Simulation summary

compound, space group, case, theory, remark, result, experiment
CaMnO₂, Pmmn, 2 + 2 superlattice, PBEsol, -, max. atomic spin moment ms 4.421 Bohr magnetons, -
MgPt₂Si₂, Cmcm, -, M06-SX, -, density of states within about 0.4 eV of the Fermi energy 0.180 states/eV per atom, -
VMo₂Si₃C₆, P3m1, -, LDA, doubtful: it includes the strain energy of another functional's geometry, enthalpy of formation 0.20 eV atom⁻¹, -
Hf₃Nb₃Si₂, R3̄, 2 + 2 superlattice, MACE-MPA-0 (machine-learned potential), -, compression modulus 163 GPa, -
CaMg2Sb2, I4/mmm, -, r2SCAN, -, V/N 28.1 A^3/atom, CaMg2Sb2 (P-3m1): volume 28.51 Å³/atom (diffraction)
ordered ReSTe₀.₅Se₀.₅, P4̄m2, 2 + 2 superlattice, TASK, -, electron effective mass 0.41 m_e, -
CsAg₂IBrCl, Amm2, 1 + 1 superlattice, SevenNet-l3i5 (machine-learned potential), -, elastic-constant Debye temperature TD 92.50 K, -
PtGe₂, Pnnm, -, HSE06, -, enthalpy of formation -0.41 eV atom⁻¹, -